First-principles data

| formula | symmetry | system | observed | functional | remark | result |
|---|---|---|---|---|---|---|
| A15 Ta3Au | - | (001) biaxial strain, ε = -0.5% | - | MACE-MPA-0 (machine-learned potential) | - | lowest optical phonon frequency at Γ (imaginary shown as negative) 52.76 cm^-1 |
| CsRbHOCl | P1 | (001) biaxial strain, ε = +0.75% | - | evGW0@r2SCAN | - | calculated minimum vertical band gap 6.087 eV |
| HFeO2 | P1 | - | HFeO2 (orthorhombic): density = 4.26 g/cm³ (298 K) | r2SCAN+rVV10 | - | a-axis length 3.080 Å; lattice parameter b 3.815 Å; c-axis length 6.383 Å; mass density 4.054 g/cm³; mean nearest-neighbor separation 1.474 Å |
| ordered ScZrSi1.5Ge0.5As2 | Fmm2 | - | - | r2SCAN | - | calculated bandgap 0.0 eV |
| LaLuNb2O8 | Cm | - | - | PBEsol | - | average volume per atom 13 Å^3/atom |
| Ti4Pt4Sn3Si | Amm2 | - | - | PET-OMAD-S (machine-learned potential) | - | shear modulus (VRH average) 59.66 GPa; Young's modulus (Voigt–Reuss–Hill average) 157.8 GPa; Poisson's ratio (Hill) 0.323; polycrystalline P-wave velocity 4.764 km/s; transverse wave speed cT in a polycrystalline solid 2.438 km/s; Debye temperature (elastic) 306.4 K |
| Heusler TiNi2In | - | - | formation enthalpy = -114 kJ/mol (298 K, direct reaction calorimetry) | optB88-vdW | - | formation enthalpy -0.4 eV per atom |
| BaSrAg2S2Se | Cm | - | - | r2SCAN | - | formation enthalpy -1.4 eV per atom |
| NbPSe | Immm | - | volume = 17.15 Å³/atom (diffraction) | BEEF-vdW | - | average volume per atom 18 Å^3/atom |
| TiGa2 | Cmmm | - | - | r2SCAN | doubtful: the cells may differ in a second way, such as a distortion that only some of them made, so their differences needn't come from the stated change | mass density 6.647 g/cm³; mean nearest-neighbor separation 2.550 Å; Ga–neighbour distance averaged over the 3 closest atoms 2.521 Å |
| YNiHgSi2 | I-4m2 | - | - | LAK | - | formation enthalpy -0.2 eV per atom |
| ScZrCuZn | P4mm | - | - | PBEsol | - | net magnetic moment μ 0.1 μB per atom |